| compound | symmetry | system | lab value | method | remark | result |
|---|---|---|---|---|---|---|
| CoFeAs | P4/nmm | - | - | r²SCAN+SOC | - | density of states within about 0.2 eV of the Fermi level 0.740 states/eV per atom; largest spin moment on one atom 2.662 μB; largest orbital moment on one atom, in size 0.055 μB |
| Ca2AlGaN2 | P4mm, No. 99 | - | - | SCAN | doubtful: the k-mesh, or the interpolation on it, may be too coarse | density of states within about 0.2 eV of the Fermi level 0.138 states/eV per atom |
| Au3NbS3Se | R3m, No. 160 | - | - | DFT-r2SCAN | - | bulk modulus 38 GPa |
| ZnHgS2 | P2_1/m, No. 11 | - | - | DFT-HSE06 | - | calculated smallest direct gap 1.776 eV; hole mass (harmonic mean over directions) 0.402 m_e |
| UPd2Si2 | I4/mmm, No. 139 | - | band gap = 0 eV (ThCr2Si2 type, a metal, no gap) | rVV10 | - | calculated band gap 0.0 eV |
| Sc5Co4Si | P4/mmm, No. 123 | - | - | mBEEF | - | magnetic moment 0.2 μB/atom |
| β-BeO | - | [100] axis strained uniaxially by -1% | unstrained BeO (P42/mnm): volume = 6.97 Å³/atom (diffraction) | Tersoff (force field) | - | volume 8 Å³/atom |
| NaAlSiS4 | I-4 | on the lattice of AgAlSiS4 | - | DD-RSH-CAM | - | calculated smallest direct gap 5.835 eV |